Simulation summary

PBE+U predicts that KNiAsO4 (R-3) has a mean atomic volume of 15.3 A^3/atom. LAK predicts that Pt2Si (I4/mmm) has a mean density of states in a window of roughly ±0.2 eV centred on EF of 0.238 states/eV per atom and a mean carrier speed at the Fermi energy of 11.20 10⁵ m/s. hybrid DFT (HSE06) gives ScBa2TaO6 (P4/mmm) (P4/mmm order with 67% unlike pairs) a calculated bandgap energy of 4.41 eV. When ScBa2TaO6 (Fm-3m) is measured, the band gap is 4.66 eV (powder, diffuse reflectance). MACE-MPA-0 (machine-learned potential) predicts that orthorhombic Ge2BiSb3Te8 (C222) has a formation energy per atom of -0.06 eV/atom. MACE-MPA-0 (machine-learned potential) predicts that rhombohedral ordered K0.5Li0.5TaO3 (R3) (remark: without LO-TO splitting) has a top zone-centre optical mode of 908 1/cm. PET-MAD-S 1.6 (machine-learned potential) gives trigonal intermetallic NiAl2 (P-3m1) (-0.8% uniaxial deformation along [0001]) a mean atomic volume of 13.4 A^3/atom. DFT (LDA) predicts that rhombohedral ordered Ga0.4Al0.6As (R3m) has a conduction-band effective mass of 0.07 m_e. SevenNet-0 (machine-learned potential) gives MoGe2 (Pnma) (+1.5% biaxial strain in the (001) plane) an E_strained − E_unstrained of 5.601 meV per atom and an average in-plane stress (tensile positive) of 3.725 GPa.